First-principles data

crystal & symmetry & system & functional & calculated electronic band gap [eV] & observed \\
\hline
HfZrO$_{4}$ & No. 7 & - & WC & 3.71 & - \\
Ga2CS & R3m & +2% uniaxial strain along [0001] & MS2 & 1.08 & - \\
TaAsO$_{5}$ & No. 62 & +1.2% shear strain between [100] and [001] & HSE06@PBE & 4.91 & - \\
2H-AuAlO2 & P63/mmc & - & GW (G0W0 from PBE) & 1.57 & - \\
Na$_{3}$SI & No. 221 & started as R32 & DFT-PBE & 2.48 & - \\
TiMoN$_{2}$ & No. 194 & - & AM05 & 0.00 & - \\
Pt$_{3}$In & No. 221 & on the lattice of Ag3In & DFT-PBEsol & 0.00 & unstrained Pt3In (Cu3Au type, Pm-3m): band gap = 0 eV (a metal, no gap) \\
Si$_{3}$GeSn$_{2}$ & No. 119 & at 3 GPa & HSE06@PBE & 0.81 & - \\
PbZnSSe & No. 160 & - & HSE06@PBE & 1.62 & - \\
KCaWNbO6 & F-43m, No. 216 & - & RPBE & 0.00 & - \\
TiSiO$_{4}$ & No. 216 & - & MS2 & 4.48 & - \\
GaN & No. 166 & - & PBE0@PBE & 2.37 & GaN (adamantine): band gap = 3.4 eV (300 K) \\
MoWS4 & P-6m2 & -1% biaxial strain in the (0001) plane & PBE0@PBE & 1.97 & unstrained MoWS4 (alloy, P63/mmc): band gap = 1.4 eV (photoluminescence at ambient conditions) \\
ilmenite-type KSbO$_{3}$ & - & - & DFT-PBEsol & 2.83 & - \\
Al4TeSeS2 & - & two-dimensional structure & HSE06@PBE & 2.30 & - \\
Mo$_{2}$S$_{3}$Te & No. 156 & - & PBE+D3(BJ) & 0.29 & - \\
NbMoS$_{3}$Se & No. 156 & at 1.5 GPa & DFT (LDA) & 0.00 & - \\
Janus SnSSe & No. 156 & -0.5% biaxial strain in the (0001) plane & PBE0 & 2.11 & SnSSe (alloy, P-3m1): band gap = 1.59 eV (nanostructure, diffuse reflectance) \\
Cr$_{2}$OSI$_{2}$ & No. 25 & - & DFT-HSE06 & 1.52 & - \\
NbMoS$_{4}$ & No. 187 & +1.5% uniaxial strain along [11-20], other dimensions held & GFN1-xTB (tight binding) & 0.00 & - \\
SnTiN2Cl2 & Pmm2 & - & PBE0 & 3.06 & - \\
Cd$_{2}$ZnS$_{2}$Se & No. 156 & - & HSE06@PBE & 1.43 & - \\
CdZn$_{3}$S$_{3}$Se & No. 6 & +0.5% biaxial strain in the (001) plane & WC & 1.46 & - \\
2H delafossite AgAlO$_{2}$ & - & +1% biaxial strain in the (0001) plane & DFT-PBEsol & 1.58 & unstrained AgAlO2 (Pna21): band gap = 2.83 eV \\